Computed values

With PBE, we obtain for InGaN2 [Pmn21, No. 31] (+1% biaxial strain in the (001) plane) a longest distance from Ga to its first shell of neighbours of 2.038 Å and a strain normal to the (001) plane of -0.626 %. Calculations on BaIr2P2 [I4/mmm, No. 139] with PBEsol yield a density of states within about 0.2 eV of the Fermi level of 0.511 states/eV per atom, a Drude plasma energy (mean over directions) of 4.326 eV, a Drude plasma energy (in the basal plane) of 4.290 eV, a Drude plasma energy (along c) of 4.397 eV, a resistivity times mean free path, ρλ (mean over directions) of 14.49 10⁻¹⁶ Ω m² and a resistivity times mean free path, ρλ (in the basal plane) of 14.84 10⁻¹⁶ Ω m². Calculations on nickel monosilicide [P63/mmc, No. 194] (started as wurtzite) with PBEsol yield a density of 4.817 g/cm³, a mean distance to the nearest neighbour of 2.230 Å, a lattice constant a of 3.936 Å, a lattice constant c of 4.459 Å and a shortest distance from Ni to another atom of 2.230 Å. As measured, NiSi (B31 (MnP type), Pnma) has a density of 5.86 g/cm³. With PBE+D3(BJ), we obtain for SbInSeTe2 [R3m, No. 160] (on the lattice of SbGaSeTe2) a density of states within about 0.2 eV of the Fermi level of 0.136 states/eV per atom. Calculations on TiTaC2 [Pmmn] (+1.5% shear strain between [001] and [100]) with r2SCAN+rVV10 yield a density of states within about 0.2 eV of the Fermi level of 0.283 states/eV per atom, an energy relative to the unstrained cell of 1.937 meV/atom and a shear stress of 3.866 GPa. With r²SCAN, we obtain for WO3 [P4/nmm] (-0.5% biaxial strain in the (100) plane) a volume of 13.9 Å³ per atom. In the lab, unstrained WO3 (P4/nmm) shows a volume of 13.83 Å³/atom (diffraction). With MACE-MPA-0+D3(BJ) (machine-learned potential), we obtain for Al4PAs3 [Cm] (-2.25% biaxial strain in the (001) plane) a volume of 21.7 Å³ per atom. Calculations on PbHg2Zn2S5 [Imm2, No. 44] (on the lattice of CdHg2Zn2S5) with PBE yield a hole mass (harmonic mean over directions) of 5.213 m_e. With PBE, we obtain for FeCoNi [Imm2, No. 44] (+2% biaxial strain in the (001) plane) a lattice constant a of 2.523 Å, a lattice constant b of 3.648 Å, a lattice constant c of 7.478 Å, a density of 8.369 g/cm³, a mean distance to the nearest neighbour of 2.483 Å and a shortest distance from Fe to its first shell of neighbours of 2.481 Å. Calculations on Si2CN4 [Aea2] (-1.2% biaxial strain in the (001) plane) with PBEsol yield a longest distance from Si to its first shell of neighbours of 1.732 Å and a strain normal to the (001) plane of 0.255 %. With LDA, we obtain for InBAl2As4 [Pm, No. 6] (-2.4% uniaxial strain along [100]) a lattice constant a of 5.447 Å, a lattice constant b of 3.884 Å, a lattice constant c of 7.845 Å, a density of 4.795 g/cm³, a mean distance to the nearest neighbour of 2.274 Å and a shortest distance from In to its first shell of neighbours of 2.543 Å. Calculations on bismuth scandate [R3c, No. 161] (at 5 GPa) with PBEsol yield a static dielectric constant of 40.9. With PBE, we obtain for Pt5Ni3 [Cmm2, No. 35] (+2% biaxial strain in the (100) plane, other dimensions held) a density of states within about 0.2 eV of the Fermi level of 1.633 states/eV per atom, a spin polarisation near the Fermi level of -54.77 %, a largest spin moment on one atom of 0.897 μB, an energy relative to the unstrained cell of 16.46 meV/atom and a mean in-plane stress, positive in tension of 8.949 GPa. With LDA, we obtain for a nanosheet of BiSbSe3 (+2.4% biaxial strain in its plane) a calculated band gap of 0.46 eV. Calculations on tetragonal lead titanate (+2.4% biaxial strain in the (001) plane) with GW (G0W0 from PBE) yield a calculated smallest direct gap of 3.460 eV. Calculations on RbCs3BrICl2 [P4/mmm, No. 123] with PBEsol yield an electron effective mass of 0.39 electron masses.